Simulation summary

- KF in Amm2, orthorhombic: r²SCAN ΔEf -2.7 eV atom⁻¹; vs lab value: KF (Fm-3m): formation enthalpy -568.7 kJ/mol, or -2.947 eV/atom (298 K, thermochemical table)
- rocksalt SnS: r2SCAN+rVV10 ΔEf -0.4 eV atom⁻¹; vs lab value: SnS (Pnma): formation enthalpy -100 kJ/mol (298 K)
- Mn₂SiO₆ in P4₂/mnm, tetragonal: HSE06 ΔEf -2.0 eV atom⁻¹
- Sr₂MgAlN₃ in Pc, monoclinic: r²SCAN ΔEf -0.7 eV atom⁻¹
- LiCa₂BiO in P4/mmm, tetragonal: r2SCAN+rVV10 ΔEf -1.8 eV atom⁻¹
- Cr₆Pt in R3̄, rhombohedral: r²SCAN ΔEf 0.0 eV atom⁻¹
- CoAu₂Mo₂Te₅ in P2₁/m, monoclinic: r2SCAN+rVV10 ΔEf -0.1 eV atom⁻¹
- YFe₅CoNi₃Si₄ in Ima2, orthorhombic: r²SCAN ΔEf -0.4 eV atom⁻¹
- In2AlAsP2 in C2: r2SCAN+rVV10 ΔEf -0.4 eV atom⁻¹
- Tc₂ZnSi₃ in P4/nmm, tetragonal: r²SCAN ΔEf -0.4 eV atom⁻¹
- La₂PrScSe₆ in Pnnm, orthorhombic, non-spin-polarized: r²SCAN ΔEf -2.2 eV atom⁻¹
- Ag₂HfSiO₅ in Pm, monoclinic: r²SCAN ΔEf -2.3 eV atom⁻¹
- arsenolamprite (As): r2SCAN+rVV10 ΔEf 0.0 eV atom⁻¹; vs lab value: As (γ yellow): formation enthalpy 3.53 kcal/mol (298 K)
- Ru₂IrO₅ in Pm, monoclinic: r²SCAN ΔEf -1.0 eV atom⁻¹
- Mn3RuSi in P4/nmm: r²SCAN ΔEf -0.3 eV atom⁻¹
- HfCuAsSe in P3m1, trigonal: r²SCAN ΔEf -0.9 eV atom⁻¹
- Ta₅N₃ in P6₃/mmc, hexagonal: r²SCAN ΔEf -0.9 eV atom⁻¹
- BeMn₂F₆ in C2/c, monoclinic: r2SCAN+U ΔEf -3.1 eV atom⁻¹
- Li₁₀Rh₂H₇ in P3̄m1, trigonal: PBEsol ΔEf -0.3 eV atom⁻¹
- Cu₂₀Zn₃Be₇O₄₀ in P3m1, trigonal: r²SCAN ΔEf -1.1 eV atom⁻¹
- Cu3PdO4 in Fmmm: r2SCAN+U ΔEf -0.8 eV atom⁻¹
- Li₃GeS₂ in P3̄m1, trigonal: r²SCAN ΔEf -1.2 eV atom⁻¹
- RuV2O5 in P2/c: HSE06 ΔEf -2.1 eV atom⁻¹
- Au₄Bi₂S in Pm, monoclinic: r2SCAN+rVV10 ΔEf -0.1 eV atom⁻¹